[rVV10] Ti7Bi (I4/mmm): mean density of states in a window of roughly ±0.2 eV centred on EF = 1.386 states/eV per atom
[TASK] Sc3CoIn2 (P4/mmm), under an applied pressure of 5 GPa (remark: doubtful): highest spin magnetic moment among all atomic sites = 1.340 μ_B
[MS-B86bl] Ti2Ag5 (I4/mmm): E_f = -0.05 eV per atom
[HSE06] Ir2Ni2GeSi (P4mm): average volume per atom = 12.6 A^3/atom
[r2SCAN] Ag2HgSiS4 (Pmn21), -4.5% biaxial strain in the (001) plane: strong-absorption onset (α = 10 μm⁻¹) = 2.344 eV, reflectance at 589 nm = 25.76 %, index of refraction n for 589 nm light = 3.028, imaginary part of the refractive index at 589 nm = 0.300, index of refraction n for 193 nm light = 2.190, imaginary part of the refractive index at 193 nm = 1.600
[r2SCAN] Rb4BeAsP (R3m): hole effective mass mh* harmonically averaged over directions = 1.941 m_0
[PBEsol] Rh (Fm-3m), -1% biaxial strain in the (110) plane: average volume per atom = 13.3 A^3/atom [measured: unstrained Rh (Fm-3m): volume = 13.75 Å³/atom (diffraction)]
[SevenNet-0 (machine-learned potential)] MgZrIrIn (F-43m): polycrystalline shear modulus in the Voigt-Reuss-Hill approximation = 12.73 GPa, Hill-averaged Young's modulus = 37.06 GPa, C11 = 140.7 GPa, C12 = 137.1 GPa, C44 = 34.45 GPa, ν_VRH = 0.455
[SevenNet-l3i5 (machine-learned potential)] Zr4Pd5In (P4/mmm): E_f = -0.59 eV per atom
[PBEsol] RuNb2Cr2N5 (Imm2): theoretical density = 8.043 g/cm³, mean distance to the closest neighbouring atom = 2.073 Å, unit-cell parameter a = 3.044 Å, lattice parameter b = 4.183 Å, cell length c = 14.95 Å, mean bond length between the Ru site and its 6 nearest neighbours = 2.134 Å
[r2SCAN+SOC] Au4Cu4Ge (I4/mmm): mean density of states in a window of roughly ±0.2 eV centred on EF = 0.296 states/eV per atom
[rSCAN] SC16 GaAs (Pa-3), -3% uniaxial strain along [111]: E_strained − E_unstrained = 7.553 meV/atom, uniaxial stress (tension positive) = -3.825 GPa
[vdW-DF-cx] UPdAu4 (F-43m): E_f = -0.04 eV per atom
[PBEsol] PtCo5Al6 (Cmmm), at the lattice parameters of PtRu5Al6: mean density of states in a window of roughly ±0.4 eV centred on EF = 0.553 states/eV per atom, DOS spin polarization near EF = 19.35 %, highest spin magnetic moment among all atomic sites = 0.475 μ_B
[LDA] Co4Si (I4/m), magnetic moments in a 120° spiral: highest spin magnetic moment among all atomic sites = 0.004 μ_B, energy referenced to the solution from a parallel initial spin alignment = 19.59 meV per Co atom
[GW (G0W0 from HSE06)] C4H11NO2S (Pmn21): calculated band-gap energy = 9.37 eV